Calculated properties

In5N2P2As in R3m was studied in r²SCAN, where its lattice constant a equals 3.933 Å, its lattice constant c equals 49.07 Å, its density equals 5.600 g/cm³, its mean distance to the nearest neighbour equals 2.340 Å, its shortest distance from P to its first shell of neighbours equals 2.481 Å and its longest distance from P to its first shell of neighbours equals 2.547 Å.
Within r²SCAN+rVV10, InGeCrF6 in P3 (under uniaxial strain of -0.75% in the [11-20] direction) (remark: doubtful) is found to have an energy relative to the unstrained cell of 0.154 meV/atom and a uniaxial stress, positive in tension of -0.424 GPa.
Within HSE06, Zn2Si2Bi3Sb in C2 is found to have a volume of 29.9 Å³ per atom.
YVN2 in R-3m was studied in optB88-vdW, where its volume equals 11.3 Å³ per atom.
Bi4As2Se3 in P-3m1 (under uniaxial strain of -2% in the [1-100] direction) was studied in HSE06+D3 (remark: doubtful: the k-points may have missed a band edge, or a crossing of bands), where its computed band gap equals 0.81 eV.
Within vdW-DF-cx, CaHN in Pnma is found to have a hole mass (harmonic mean over directions) of 0.601 m_e.
Within r²SCAN, Zn4STe3 in P3m1 (remark: without LO-TO splitting) is found to have a top optical phonon of 306 cm⁻¹.
ZnGe2O5 in C2/c was studied in r²SCAN, where its mean electron mass equals 0.28 electron masses.
Rb2KTeH in P4/mmm was studied in GGA-PBEsol, where its hole mass (harmonic mean over directions) equals 0.711 m_e, its shear modulus (Hill average) equals 11.33 GPa, its Young's modulus (Hill average) equals 27.35 GPa, its elastic constant C11 equals 35.11 GPa and its elastic constant C12 equals 3.59 GPa.
Within r²SCAN+SOC, Sc8Zr2ZnHg in I4/mmm is found to have a density of states within about 0.4 eV of the Fermi level of 1.271 states/eV per atom.
Within r²SCAN+SOC, LaCuOS in P4/nmm (pressure: 5 GPa) is found to have a volume of 16.1 Å³ per atom. Experimentally, LaCuOS (P4/nmm) at ambient pressure has a volume of 17.00 Å³/atom (diffraction).
In2BiSbS2 in Cm was studied in r²SCAN+rVV10, where its hole mass (harmonic mean over directions) equals 0.540 m_e.
Within LDA, YAlO3 in Pmc2_1 is found to have a computed smallest direct gap of 4.485 eV.
HfTi2Cu3 in P-3m1 was studied in MS-B86bl, where its net moment equals 0.47 μB per atom.
Within optB88-vdW, Ba2IrAuN in P4/mmm is found to have a density of states within about 0.2 eV of the Fermi level of 0.403 states/eV per atom.
Within HSE06, Tl3TeCl in C2/m is found to have a computed band gap of 0.86 eV.